formula, space group, case, theory, remark, result, experimental value
rutile-type ZrO2, -, "(001) biaxial strain, ε = +3%", DFT-LDA, -, calculated Eg (direct) 3.440 eV, "unstrained ZrO2 (monoclinic, P21/c): smallest direct gap 5.3 eV (electron energy loss spectroscopy)"
MgPd5, Cmmm, at 4.5 GPa, HISS, -, electronic DOS in a window of about ±0.2 eV centered on the Fermi energy 0.513 states/eV per atom, -
ordered Mg0.2Hg0.8S0.2Te0.8, I-4m2, -, GGA-PBEsol, -, shear modulus (VRH average) 12.87 GPa; Young's modulus (Voigt–Reuss–Hill average) 35.12 GPa; c11 67.32 GPa; c12 26.11 GPa; c13 37.64 GPa; c33 51.37 GPa, -
Ga2At3, I41/amd, "(110) biaxial strain, ε = +1.5%", r2SCAN meta-GGA, without LO-TO splitting, top zone-centre optical mode 106 cm^-1, -
PTeS2, P1, -, HSE06+D3(BJ), -, calculated band gap 1.5 eV, -
PdSe2Br2Cl4, P-1, at 4 GPa, r2SCAN+D3(BJ), -, volume 23 Å3/atom, -
K3F2Cl, Immm, -, HSE06+BSE, -, lowest direct exciton binding energy 1.454 eV; first bright exciton energy EX 5.156 eV; index of refraction n at a wavelength of 589 nm accounting for electron-hole attraction 1.562, -
Cd5CoLa, P4/mmm, -, WC, -, net magnetization 0.2 μB per atom, -
Cu2HfSc2, P-3m1, lattice fixed to that of Sc2HfIr2, HSE06 hybrid DFT, -, electronic DOS in a window of about ±0.2 eV centered on the Fermi energy 0.445 states/eV per atom, -
CrB-type NiB, -, -, r2SCAN meta-GGA, -, electronic DOS in a window of about ±0.2 eV centered on the Fermi energy 0.267 states/eV per atom; Fermi velocity averaged over the Fermi surface 5.078 10⁵ m/s; direction-averaged ωp 5.077 eV; ⟨ρλ⟩ (orientational average) 10.96 10⁻¹⁶ Ω m², -
Al3CoIr2, P4/mmm, -, GGA-PBEsol, -, electronic DOS in a window of about ±0.2 eV centered on the Fermi energy 0.257 states/eV per atom; spin polarisation near the Fermi level 6.88 %; shear modulus (VRH average) 130.3 GPa; Young's modulus (Voigt–Reuss–Hill average) 328.3 GPa; c11 380.3 GPa; c12 148.6 GPa, -
CaO, P63mc, -, DFT-LDA, -, volume 15 Å3/atom, "CaO (Fm-3m): volume 13.95 Å³/atom (298 K, diffraction)"
Ga3Hg3Sb2AsTe3, Cm, -, mBEEF, doubtful: it includes the strain energy of another functional's geometry, mixing enthalpy with respect to R3m HgGaSbTe and R3m HgGaAsTe -0.233 meV/atom, -
In2AlAsSb2, P3m1, "+2% biaxial strain in the (0001) plane, other dimensions held", LC-ωPBE, -, calculated Eg (direct) 4.447 eV; energy relative to the unstrained structure 11.20 meV/atom; mean in-plane stress σ∥ (positive = tensile) 2.955 GPa, -
GaCdPdBa, R3m, uniaxially strained by +1% along [0001], HSE06 hybrid DFT, -, minimum optical phonon frequency ω_min at the Γ point (imaginary modes negative) 58.62 cm^-1, -
SnRhIrMn, Pmmm, -, MACE-MPA-0 (machine-learned potential), not the ground state, volume 16 Å3/atom, -
PbGe8Si3, P3m1, -, DFT-LDA, -, formation energy from the elements 0.1 eV per atom, -
Zn4TaTi, P4/mmm, -, HSEsol+SOC, -, calculated band gap 0.0 eV, -
Ni3Fe, P4/mmm, -, r2SCAN-L, not the ground state, net magnetization 0.1 μB per atom, "Ni3Fe (Cu3Au type, Pm-3m): saturation moment per atom 1.2 μB (0 K, ordered state)"
AlBNP, Pmc21, -, WC, -, calculated Eg (direct) 1.026 eV, -
GaTiLu, P4/nmm, -, GGA-PBEsol, -, volume 20 Å3/atom, -
GaIn2AsSb2, P-4m2, at 4 GPa, GGA-PBEsol, -, minimum optical phonon frequency ω_min at the Γ point (imaginary modes negative) 26.16 cm^-1, -
AgGaSe2, P-4m2, -, r2SCAN meta-GGA, -, a-axis length 3.954 Å; unit-cell parameter c 6.352 Å; calculated density 5.610 g/cm3; average nearest-neighbour interatomic distance 2.488 Å, "AgGaSe2 (tetragonal, I-42d): density 5.741 g/cm³ (single crystal)"
SnZrBa2O6, I4/m, -, r2SCAN meta-GGA, -, volume 14 Å3/atom, -